Ca₃SnSe₄ (P4/mmm), at 0.5 GPa | PBEsol | calculated band gap: 0.24 eV
Hf₂PtS₄Se₂ (C2/m) | DD-RSH-CAM+SOC | calculated band gap: 1.20 eV
PbZn₄Te₂Se₃ (Cm), on the lattice of PbCd4Te2Se3 | HSEsol+SOC | calculated band gap: 1.69 eV
MgPb₃Sn₂Te₆ (C2/m), at 8 GPa | HISS | calculated band gap: 0.58 eV
AgGaSe₂ (silver selenogallate) (P-4m2) | r2SCANh | calculated band gap: 0.91 eV; vs observed: AgGaSe2 (I-42d): band gap = 1.83 eV
Ga2Al2In3P7 (Imm2) | DD-r2SCANH | calculated band gap: 2.41 eV
MnSn (P6/mmm) | HSE06 | calculated band gap: 0.00 eV
Rh₃PtAl₄ (Pmmm), at 3 GPa | BEEF-vdW | calculated band gap: 0.00 eV
Sc₂InGaN₄ (P3m1), +1.6% uniaxial strain along [0001] | GW (G₀W₀@r2SCAN) | calculated band gap: 2.43 eV
HfTa₂WO₁₀ (P4mm) | r2SCAN0 | calculated band gap: 4.12 eV
LaTaO₄ (lanthanum orthotantalate) (Cmc2₁) | RS-DDH+SOC | calculated band gap: 5.36 eV
InGaAl₂Sb₂As₂ (Cm), +2.4% uniaxial strain along [010] | vdW-DF-C09 | calculated band gap: 0.26 eV
W₈Al₃B (P422) | BLYP | calculated band gap: 0.00 eV
KNa₂N₉ (C2/m) | GW (G₀W₀@PBE) | calculated band gap: 7.08 eV
Ti₂IrAg (P4/mmm) | HISS+SOC | calculated band gap: 0.00 eV
Bi2OSeCl2 (Cm) | HSE06+D3(BJ) | calculated band gap: 2.48 eV
AgCuCdSiTe₄ (I-4), +2% biaxial strain in the (110) plane, other dimensions held | r2SCAN | calculated band gap: 0.46 eV
BiTlF₆ (R-3) | DD-r2SCANH+SOC | calculated band gap: 5.34 eV
Zn₂PBr (I-42d), -0.5% uniaxial strain along [001] | PBEsol+U | calculated band gap: 1.82 eV
Ba₂RhCu₂ (R-3m) | HSE06 | calculated band gap: 0.00 eV
Be₅Zr (P6/mmm) | HISS | calculated band gap: 0.00 eV
CaAuZn₂ (R3m) | MS0 | calculated band gap: 0.00 eV
BeHF (I212121), -3% biaxial strain in the (100) plane, other dimensions held | PBEsol | calculated band gap: 6.37 eV
TiIrCdAl (F-43m) | evGW@r2SCAN | calculated band gap: 0.64 eV
HfZr3O (Pm-3m) | HSE06 | calculated band gap: 0.00 eV
Nb₂PtNi (P4/mmm) | HSE06 | calculated band gap: 0.00 eV
In4AlAs5 (I-4), on the lattice of In4AlP5 | r2SCAN+D3(BJ)+SOC | calculated band gap: 1.07 eV
K₂CdSnS₄ (I-4) | HSE06 | calculated band gap: 2.90 eV; vs observed: K2CdSnS4 (monoclinic): band gap = 2.2 eV
SnI₂ (stannous iodide) (P3m1) | TASK | calculated band gap: 2.82 eV; vs observed: SnI2 (C2/m): band gap = 2.4 eV
Cu₂IrAg (Pmmm) | WC | calculated band gap: 0.00 eV
Ca₂HgO₂Cl₂ (C2/m) | DSH | calculated band gap: 6.63 eV
Sc2CuAgSn2S6 (Cm) | LC-ωPBE | calculated band gap: 5.84 eV